DFT results

When SrO2 (strontium peroxide) in #62 ((001) in-plane biaxial strain of -0.8%) is calculated with PBEsol, the E_onset (α = 10 μm⁻¹) is 5.548 eV, the power reflection coefficient at 589 nm is 8.003 %, the refractive index n (λ = 589 nm) is 1.789, the k (589 nm) is 0.000, the refractive index n (λ = 193 nm) is 2.088 and the k (193 nm) is 0.227.

When Ag3InAl2Se6 in #122 is calculated with HSE06, the atomic volume is 26 Å^3/atom.

We ran PBEsol on BaSr3SeTe3 in Amm2 (-2% biaxial strain in the (010) plane) and found that its atomic volume is 35 Å^3/atom.

We ran BEEF-vdW on Ir4Fe in #12 (under 8 GPa) and found that its total magnetic moment per atom is 0.0 Bohr magnetons per atom.

When BaBiCuTe3 in #63 is calculated with r2SCAN, the atomic volume is 32 Å^3/atom.

When Pb2Ag2Bi2Se3S3 in #6 is calculated with r2SCAN, the effective mass of electrons is 0.32 m_0.

When CO2 (carbon dioxide) in #136 (initial structure: P41212) is calculated with B1WC, the calculated band gap Eg is 8.3 eV.

Experiment gives PdS (P42/m) a volume of 17.08 Å³/atom (diffraction). When PdS in P63/mmc is calculated with HSE06, the atomic volume is 16 Å^3/atom.

When TaCo4Cu in F-43m (+4.5% biaxial strain in the (001) plane) is calculated with PBEsol, the volumetric mass density is 11.04 g/cc, the mean NN distance is 2.407 Å, the distance from tantalum to the closest atom in its first coordination shell is 2.644 Å, the largest Ta–ligand distance in the first coordination shell is 2.867 Å and the out-of-plane strain ε⊥ for the (001) orientation is -4.143 %.

We ran LDA on Sn4GeSi3 in Cm (+1.6% biaxial strain in the (001) plane) and found that its DOS within ~0.2 eV of EF is 0.074 states/eV per atom.

When double perovskite Ba2YSbO6 ([110]–[001] shear strain: +4.5%) is calculated with r2SCAN (remark: doubtful), the harmonic mean of the directional hole effective masses is 1.452 m_0.

When antiperovskite FeCo3N (uniaxially strained by +2.4% along [110], zero transverse strain) is calculated with SCAN, the calculated band gap Eg is 0.0 eV.

We ran MS-B86bl on SnPtO4 in P2/m and found that its calculated band gap Eg is 0.3 eV.

We ran PBEsol on LaLuO3 in P3m1 and found that its ΔEf is -3.5 eV/atom.

When Au2AgCu2In in P-6m2 is calculated with AM05 (remark: doubtful: it includes the strain energy of another functional's geometry), the ΔEf is 0.0 eV/atom.

We ran r2SCAN on Ba3MoO6 in #12 ([100]–[010] shear strain: +4.5%) and found that its effective mass of electrons is 0.89 m_0.